Simulation summary

| Crystal | Space group | Case | Method | Remark | Result | measured |
|---|---|---|---|---|---|---|
| SnSi3C2Ge2 | Pm | - | BEEF-vdW | - | electronic density of states near the Fermi level (within about 0.4 eV) 0.072 states/eV per atom | - |
| Al4CuAg2Ir | P3m1 | Ni_Ir, sublattice concentration 1/4 | vdW-DF | - | electronic density of states near the Fermi level (within about 0.4 eV) 0.235 states/eV per atom | - |
| Zr6B2CS3(100) surface | C2/m | thickness t = 15.0 Å | PBEsol | - | γ_surf 1.34 J m⁻² | - |
| ordered Hg0.5Zn0.5S | Pna21 | - | Stillinger-Weber (force field) | without LO-TO splitting | highest Γ-point phonon frequency 443 1/cm | - |
| W3Nb5 | P4/mmm | V_W^{0} (site 1 of 2), 32-atom host supercell, Nb-rich regime | PET-OMat-S (machine-learned potential) | - | formation enthalpy 2.53 eV | - |
| Bi5SbS3Te6 | Cm | atomically thin sheet, layer number N = 1 | HISS+SOC | - | calculated min. direct gap 0.753 eV | - |
| VCr3MgS8 | R3m | Sn_Cr, sublattice concentration 1/6 | GW (G0W0@r²SCAN) | - | calculated maximum gap around the Fermi energy 1.093 eV; calculated E_gap (HOMO-LUMO) 1.093 eV | - |
| gadolinium aluminate perovskite | - | - | r2SCAN | - | highest spin moment of any atom 6.754 μ_B | ordered moment 6.1 μB (for Gd, below 0.83 of the Néel temperature, neutron diffraction) |
| tetragonal STO | - | Br_O (6-fold site), sublattice concentration 1/24 | PBEsol | doubtful | total spin magnetic moment of the cell 0.241 μ_B; highest spin moment of any atom 0.029 μ_B | - |
| calcium metaniobate (CaNb2O6) | C2/m | (010) face, thickness t = 5.7 Å | r²SCAN+D3(BJ)-ATM | - | γ_surf 1.15 J m⁻² | - |
| SnPt3SSe7 | P3m1 | - | r2SCAN | - | electronic density of states near the Fermi level (within about 0.4 eV) 0.124 states/eV per atom | - |
| Co3Pt3Ni2 | Immm | (100) surface, 9.1 Å film | HSE06 | doubtful: the cells may be in different spin or electronic states, so their differences needn't come from the stated change | net spin moment 1.17 μB/atom | - |
| ReK3H6 | Fm-3m | Sr_K (6-fold site), sublattice concentration 1/12 | LAK | doubtful: it includes the strain energy of another functional's geometry | substitution energy -0.32 eV | - |
| CaZnSi2N4 | I-4 | - | r2SCAN | - | mean atomic volume 11.3 Å3/atom | - |
| Zn2Pb3S2Te3(010) surface | Cm | thickness t = 8.2 Å | HISS+SOC | - | calculated min. direct gap 1.367 eV | - |
| Al4Ag5 | I4/mmm | - | HSE06 | - | electronic density of states near the Fermi level (within about 0.2 eV) 0.280 states/eV per atom | - |
| Zn5Au(001) surface | P21/m | thickness t = 11.3 Å | HSEsol | doubtful | electronic density of states near the Fermi level (within about 0.2 eV) 0.236 states/eV per atom | - |
| InZnTi4N2 | P-6m2 | S_N, sublattice concentration 1/8 | PBEsol | - | substitution energy 2.19 eV | - |
| Ti3TaC3 | Cmcm | - | PET-OMAD-S (machine-learned potential) | - | mean atomic volume 11.4 Å3/atom | - |
| Bi2S2Se | R-3m | - | TASK | - | calculated bandgap 1.83 eV | - |
| CoAuS2 | P2/c | Hg_Au, sublattice concentration 1/8 | WC | doubtful: it includes the strain energy of another functional's geometry | substitution energy -0.56 eV | - |
| BaNpP2O8 | C2/c | neutral Np vacancy, 48-atom cell | HSE06 | doubtful | calculated maximum gap around the Fermi energy 1.381 eV | - |
| vanadium monoxide (VO) | P4/nmm | - | PBEsol | - | mean atomic volume 8.7 Å3/atom | VO (Fm-3m): volume 8.57 Å³/atom (diffraction) |
| ordered Zr0.5Ti0.5Se2 | P2/m | Ga_Ti, sublattice concentration 1/4 | vdW-DF-cx | - | electronic density of states near the Fermi level (within about 0.4 eV) 0.263 states/eV per atom | - |
| AlGaIn2As4 | P3m1 | Zn_Al, sublattice concentration 1/4 | PET-MAD-S 1.6 (machine-learned potential) | - | substitution energy 0.85 eV | - |
| SnGeSi4N8 | I-4 | neutral Ge interstitial, 28-atom cell | GW (G0W0@r²SCAN) | - | calculated maximum gap around the Fermi energy 1.364 eV; calculated E_gap (HOMO-LUMO) 1.364 eV | - |
| Mn2KRbF6 | I-42m | - | PBEsol+U | not the ground state | highest spin moment of any atom 4.660 μ_B | - |
| Ga2AlN2P | C2 | - | HSE06 | - | calculated bandgap 0.74 eV | - |
| IrRu2Si3 | P4/mmm | V_Ru^{0}, 24-atom host supercell, chemical potentials taken from the elemental phases | TPSS | doubtful: it includes the strain energy of another functional's geometry | formation enthalpy 1.85 eV | - |
| Zn3Au2Y3(110) surface | Cmcm | thickness t = 8.1 Å | PET-OMAD-S (machine-learned potential) | - | γ_surf 1.27 J m⁻² | - |
| WLi3O3F3 | R3 | - | HSE06 | - | calculated bandgap 5.82 eV | - |
| Ir2BaB2(101) surface | I4/mmm | thickness t = 11.1 Å | PBEsol | - | workfunction 4.40 eV | - |